Computed values

Crystal	Symmetry	System	Functional	Remark	Result	experiment
InN2Y	I4_1/amd	-	LDA	doubtful: it includes the strain energy of another functional's geometry	E_form -1.1 eV per atom	-
GeSnBr2I2	R3m	-	rev-vdW-DF2	-	calculated band gap Eg 1.7 eV	-
CuGa8Y2	P4/mmm	-	r²SCAN	-	a-axis lattice constant 4.301 Å; c lattice constant 10.90 Å; density ρ 6.581 g/cm^3; mean nearest-neighbor separation 2.756 Å; minimum first-shell coordination distance d_min of Cu 2.522 Å; maximum first-shell bond length around copper 2.522 Å	-
NiAs-type magnesium selenide	P6_3/mmc	-	PBEsol	-	mean atomic volume 20 Å³/atom	-
AuScSn2O6	Pmm2	at 7.5 GPa	PBEsol	-	maximum first-shell bond length around gold 2.264 Å; volume change -8.215 %	-
NiWO4	P2/c	+3% uniaxial strain along [100], other dimensions held	LDA+U	not the ground state	maximum site-projected spin moment 1.784 μ_B	NiWO4 (P2/c): ordered moment 2.25 μB (for Ni, by neutron diffraction, on a single crystal)
Ti2NbAlC2	P3m1	at 9 GPa	SevenNet-0 (machine-learned potential)	-	mean atomic volume 13 Å³/atom	-
ordered Hf0.5Zr0.5O2	P-4m2	+1.6% biaxial strain in the (110) plane	PBEsol	-	mean atomic volume 11 Å³/atom	-
Ga3Lu	Pm-3m	-	PBEsol	-	average DOS within approximately ±0.2 eV of the Fermi level 0.384 states/eV per atom	-
N3Sc2Y	C2/m	on the lattice of Sc2InN3	PBEsol	-	mean nearest-neighbor separation 2.216 Å; average distance from the Y site to its 6 nearest neighbors 2.318 Å	-
α-beryllium sulfate	-	-3% uniaxial strain along [110]	PBEsol	-	mean atomic volume 12 Å³/atom	unstrained BeSO4 (I-4): volume 11.59 Å³/atom (diffraction)
TaNbI8	P422	-	PBEsol	-	density ρ 4.871 g/cm^3; a-axis lattice constant 8.244 Å; c lattice constant 6.466 Å; average distance from the I site to its 5 nearest neighbors 3.280 Å	-
GaP2Y	P3m1	-	PET-OMat-S (machine-learned potential)	-	E_form -0.6 eV per atom	-
AgH2LiO2	Pma2	at 6 GPa	PBEsol	doubtful	electron effective mass m* 0.65 m_0	-
ClIn4O4P	C2/m	-	SevenNet-l3i5 (machine-learned potential)	-	bulk modulus B0 67 GPa	-
ilmenite lithium niobate	-	+2.4% biaxial strain in the (0001) plane	r2SCAN+D3(BJ)	-	mean atomic volume 11 Å³/atom	unstrained LiNbO3 (R-3): volume 11.26 Å³/atom (diffraction)
ordered Mg0.5Zn0.5O	P3m1	+2% uniaxial strain along [0001], other dimensions held	PBEsol	-	harmonic mean of the directional hole effective masses 0.916 m_0; strain energy Es 2.376 meV atom⁻¹; longitudinal stress in uniaxial tension (+) or compression (−) 3.538 GPa	-
MoS2Se2W	P-6m2	-	GFN1-xTB (tight binding)	-	C13 11.99 GPa; C33 78.55 GPa; C44 9.44 GPa; Poisson's ratio (Hill) 0.266	-
Hg2S3Sn2Te	Pmmm	-	PET-OMat-S (machine-learned potential)	-	bulk modulus B0 51 GPa	-
CuI2NaO6	Pc	-	PBEsol	-	average distance from the Cu site to its 4 nearest neighbors 2.145 Å	-
O8Sn3Zn2	C2/m	at 1.5 GPa	rigid-ion Morse (force field)	-	mean atomic volume 12 Å³/atom	-
Al3Ga2InP6	P31m	-	r2SCAN+D3(BJ)	-	bulk modulus B0 88 GPa	-
In2GaAlN4	Cm	+1.5% uniaxial strain along [100]	PBE	-	a-axis lattice constant 12.55 Å; unit-cell edge length b 3.351 Å; c lattice constant 5.870 Å; density ρ 5.845 g/cm^3; mean nearest-neighbor separation 1.994 Å; minimum first-shell coordination distance d_min of N 1.935 Å	-
BiTe3Y	R3m	+1.6% biaxial strain in the (0001) plane	PBE+D3(BJ)	-	εzz (z normal to the (0001) plane) -1.307 %	-
PdPtSe4	P2/m	-	LDA	-	average DOS within approximately ±0.2 eV of the Fermi level 0.368 states/eV per atom	-
TiRuBi	P-62m	at 2 GPa	PET-MAD-S 1.6 (machine-learned potential)	-	mean atomic volume 19 Å³/atom	-
AlAs3Ga2	I-4m2	-	PBE	-	bulk modulus B0 63 GPa	-
BHfN2Cl	I-4m2	-	HSEsol	-	calculated lowest direct band-gap energy E_dir 4.412 eV	-
V2Se3Te	-	sheet	PBE	doubtful	electron affinity (EA) 5.0 eV	-
CaAl2Si2-type As2BaMg2	P-3m1	-	SCAN	-	E_form -1.1 eV per atom	-
I4SSb4Se3	Pm	+2% uniaxial strain along [100], other dimensions held	PBE+D3(BJ)	-	electron effective mass m* 0.31 m_0	-
BaSrMnSnO6	P3m1	-	r²SCAN	-	maximum site-projected spin moment 2.856 μ_B	-